First-principles data

Calculations on wurtsalt ZnZrN2 with r2SCAN yield a calculated electronic band gap of 2.5 eV. With HSE06, we obtain for Li2BeGeO4 (I-4) a calculated electronic band gap of 6.6 eV. Calculations on PtIn2Se5 (C2/c, no. 15) with r²SCAN+rVV10 yield a calculated electronic band gap of 0.9 eV. Calculations on Rb3Fe2GaO6 (P21, no. 4) with HSE06 yield a calculated electronic band gap of 4.5 eV. With r²SCANh, we obtain for InVO4 (Pnma, no. 62) a calculated electronic band gap of 4.2 eV. With HSE06, we obtain for wolframite-type ScNbO4 (P2/c, no. 13) a calculated electronic band gap of 5.1 eV. As measured, it has an optical gap of 4.8 eV (from a fit with excitons, not a Tauc plot, at room temperature, by diffuse reflectance, on a powder). With r2SCAN, we obtain for CsRb2As (Fm-3m, no. 225) a calculated electronic band gap of 1.2 eV. Calculations on HfP (Fm-3m, no. 225) with r²SCAN+rVV10 yield a calculated electronic band gap of 0.0 eV. Calculations on BiScTe3 (P63mc, no. 186) with r²SCAN+rVV10 (remark: without spin-orbit coupling) yield a calculated electronic band gap of 1.1 eV. Calculations on Sn2Nb2O5 (Pma2) with r²SCAN+rVV10 yield a calculated electronic band gap of 0.0 eV. Calculations on NaBaTaReO6 (P63mc) with HSE06 yield a calculated electronic band gap of 2.0 eV. With r2SCAN, we obtain for AuCrS2 (P63/mmc) a calculated electronic band gap of 1.2 eV. Calculations on NiScRhO5 (P21/c, no. 14) with HSE06 yield a calculated electronic band gap of 0.6 eV. Calculations on VSCl (F-43m, no. 216) with HSE06 yield a calculated electronic band gap of 1.8 eV. Calculations on Li9Ca2AlNF13 (I4/mmm, no. 139) with r2SCAN yield a calculated electronic band gap of 2.9 eV. With DD-r²SCANH with spin-orbit coupling, we obtain for GaAlTeS (P63mc, no. 186) a calculated electronic band gap of 1.2 eV.